Simulation summary

Within PET-MAD-S 1.6 (machine-learned potential), B3PAsSb (P3m1) is found to have a bulk elastic modulus of 135 GPa.
Ga2SbTeSe3 (Cm) was studied in MVS, where its density of states N(E) averaged over approximately EF ± 0.4 eV equals 0.363 states/eV per atom.
Within r2SCAN, B20 NiSi (P2_13) (remark: without LO-TO splitting) is found to have a maximum zone-center phonon frequency (no LO-TO splitting) of 388 1/cm. Experimentally, NiSi (Pnma) has a highest zone-centre phonon of 398 cm⁻¹ (film, Raman scattering at room temperature).
CaInSiH (P3m1) was studied in PET-MAD-S 1.6 (machine-learned potential), where its ΔHf equals -0.30 eV per atom.
MgScZr (P4/nmm) was studied in HSE06, where its density of states N(E) averaged over approximately EF ± 0.2 eV equals 0.562 states/eV per atom.
Ag2CdVTe4 (I-42m) was studied in TM, where its density of states N(E) averaged over approximately EF ± 0.2 eV equals 0.379 states/eV per atom, its DOS spin polarization near EF equals 90.81 % and its maximum local spin moment equals 1.298 μB.
Within PBEsol, Rb2ThAu2Te4 (C2/m) (cell parameters taken from K2ThAu2Te4) is found to have a ⟨dNN⟩ of 2.938 Å.
La2TaNb3Ru6 (I4mm) was studied in r2SCAN, where its ΔHf equals -0.31 eV per atom.